Calculated properties

ordered Ge0.5Si0.5O2 (space group C222_1)
functional: MACE-MPA-0 (machine-learned potential)
E_form: -2.4 eV atom⁻¹

Hg3ZnSe2Te2 (space group Pm)
functional: GGA-PBEsol
E_form: -0.2 eV atom⁻¹

ordered YAl0.5Ga1.5N3 (space group P1)
functional: GGA-PBE
remark: doubtful: it includes the strain energy of another functional's geometry
E_form: -0.9 eV atom⁻¹

ordered Rb0.25Na0.75O3 (space group I-42m)
functional: SevenNet-l3i5 (machine-learned potential)
E_form: -0.6 eV atom⁻¹

α-LiAlO2
functional: PBE+D3(BJ)
remark: doubtful: it includes the strain energy of another functional's geometry
E_form: -2.9 eV atom⁻¹
measured: LiAlO2 (P41212): formation enthalpy = -1190 kJ/mol (298 K, Kubaschewski's thermochemical tables)

WS2 (space group P63/mmc), sheet, 1 layer
functional: LDA
E_form: -1.0 eV atom⁻¹

SnSi3C4 (space group P-43m)
functional: PET-OMAD-S (machine-learned potential)
E_form: 0.1 eV atom⁻¹

lithium platinum hydride Li2PtH4 (space group I4/mmm)
functional: GGA-PBE
E_form: -0.4 eV atom⁻¹